Computed values

NbVMo₂ (P4/mmm, no. 123) by r2SCAN+rVV10 => average volume per atom 15.6 A^3/atom
SnGeSi₆ (P3m1, no. 156) by GFN1-xTB (tight binding) => average volume per atom 23.3 A^3/atom
Mo6AgNi (Pm-3) by MS1 => average volume per atom 15.0 A^3/atom
dolomite-type CdMgC₂O₆ by DFT-r2SCAN => average volume per atom 10.3 A^3/atom; vs experimental value: volume = 10.30 Å³/atom (diffraction)
CoNi₂AgAl₄ (P4/mmm, no. 123) by DFT-r2SCAN => average volume per atom 12.7 A^3/atom
MgTiO₃ (Cmcm, no. 63) by DFT-r2SCAN => average volume per atom 9.7 A^3/atom; vs experimental value: MgTiO3 (R-3): volume = 10.25 Å³/atom (diffraction)
Ti₂TaSi₃ (P2/m, no. 10) by MACE-MPA-0 (machine-learned potential) => average volume per atom 14.8 A^3/atom
BaLaNi₂As₂ (P3̄m1, no. 164) by AM05 => average volume per atom 21.5 A^3/atom
CaIrGaMg (R3m, no. 160) by DFT-r2SCAN => average volume per atom 22.2 A^3/atom
GaAlN₂ (P4/nmm, no. 129), at p = 8 GPa by r2SCAN+D3(BJ) => average volume per atom 8.6 A^3/atom
Ga4AlP4As (I-4m2) by MACE-MPA-0 (machine-learned potential) => average volume per atom 21.4 A^3/atom
diamond cubic Si (Fd-3m) by PET-OMat-S (machine-learned potential) => average volume per atom 20.4 A^3/atom; vs experimental value: volume = 20.02 Å³/atom (diffraction)